First-principles data

When unstrained ZnTiO3 (R-3) is measured, the band gap is 3.1 eV. LiNbO3-type zinc metatitanate (space group R3c) (+1.5% biaxial strain in the (0001) plane) was studied in DFT-PBEsol, where its calculated band gap equals 2.90 eV. NbPt3 (space group I4/mmm) was studied in DFT-HSE06, where its calculated band gap equals 0.00 eV. Within DFT-HSE06, Rh3TiY2 (space group P4/mmm) is found to have a calculated band gap of 0.00 eV. Within DFT (LDA), InY2Zn (space group Fm-3m) (+1.5% biaxial strain in the (110) plane) is found to have a calculated band gap of 0.00 eV. In experiments on CuO2Sc (R-3m), the optical gap is 3.88 eV (3-layer polytype, powder, UV-vis absorption spectra). Within DD-PBE0, delafossite CuO2Sc (space group R-3m) is found to have a calculated band gap of 3.63 eV. CdO16W4Zn3 (space group P2) (-1% biaxial strain in the (100) plane) was studied in HISS, where its calculated band gap equals 5.15 eV. MgSe3TeZn3 (space group Pmm2) (on the lattice of CdZn3Se3Te) was studied in HISS, where its calculated band gap equals 2.52 eV. Within mBJ, Mg2SnGeAs3P (space group P1) is found to have a calculated band gap of 1.65 eV. CCsNO (space group R3m) was studied in PBE0, where its calculated band gap equals 6.23 eV. Within DFT-HSE06, Cl3FrMn (space group P63/mmc) (remark: not the ground state) is found to have a calculated band gap of 4.38 eV. Experimentally, MgSe (F-43m) has a band gap of 4.05 eV (zinc blende, 300 K). Within DD-RSH-CAM, zinc blende magnesium selenide is found to have a calculated band gap of 4.28 eV. HgMg3S2Se4Zn2 (space group P1) was studied in r2SCAN+D4, where its calculated band gap equals 1.94 eV. Within MS-PBEl, Al3Rh2Ti (space group P4/mmm) (+0.75% biaxial strain in the (001) plane) is found to have a calculated band gap of 0.00 eV. Within DD-r2SCANH, AlCu2InO4 (space group C2/m) is found to have a calculated band gap of 2.76 eV. Within HSE03+SOC, AsPtS (space group Pmn21) is found to have a calculated band gap of 0.00 eV. Experiment gives RbS2Y (R-3m) an optical gap of 4.04 eV (at room temperature, from photoluminescence excitation spectra, on an Eu-doped single crystal). Within r2SCAN50+SOC, RbS2Y (space group P63/mmc) is found to have a calculated band gap of 5.81 eV. IrSiY2 (space group Amm2) (+2% uniaxial strain along [001]) was studied in mBEEF, where its calculated band gap equals 0.00 eV. cubic double perovskite barium zinc tungstate (+1.2% biaxial strain in the (110) plane) was studied in DD-RSH-CAM, where its calculated band gap equals 5.59 eV. Within GW (G0W0 from HSE06), BiIn2S6Sb (space group Pmn21) (-0.75% biaxial strain in the (100) plane) is found to have a calculated band gap of 2.51 eV. HHgI (space group P1) was studied in SG4, where its calculated band gap equals 1.60 eV. TaTi2MoCo2 (space group Fmm2) was studied in DFT-HSE06, where its calculated band gap equals 0.00 eV. Within HISS, Ca3SeSiC2 (space group Cmmm) is found to have a calculated band gap of 1.84 eV. Within DFT-PBEsol, Al10MnRe (space group Imm2) is found to have a calculated band gap of 0.00 eV. Within TPSSh, KHBr2 (space group R-3m) (-2.4% uniaxial strain along [1-100]) is found to have a calculated band gap of 5.58 eV. Measurements on GaN (zincblende, F-43m) at ambient pressure find a band gap of 3.3 eV (0 K, direct). cubic gallium nitride (at 8 GPa) was studied in HSEsol, where its calculated band gap equals 3.42 eV. AgSTl (space group P-6m2) was studied in DFT (LDA), where its calculated band gap equals 0.00 eV. HInSiSr (space group P3m1) was studied in B3PW91, where its calculated band gap equals 1.44 eV. As2CuMn2O8 (space group P-1) was studied in TPSSh (remark: doubtful), where its calculated band gap equals 0.98 eV. Within DFT-HSE06, GeK2Na2O4 (space group C2/m) is found to have a calculated band gap of 2.30 eV. In the lab, In0.5Al0.5P (zincblende random alloy, F-43m) shows a smallest direct gap of 2.6 eV (film, low-temperature optical absorption). Within DFT-HSE06, CuPt-ordered AlInP2 (space group R3m) (at 4 GPa) is found to have a calculated band gap of 1.96 eV. S2Se4Zr3 (space group R3) (at 1.5 GPa) was studied in vdW-DF3-opt1 (remark: doubtful: the gap is so narrow that the bands may be crossed or inverted), where its calculated band gap equals 0.13 eV. Al4Si (space group I4/m) was studied in HISS, where its calculated band gap equals 0.00 eV.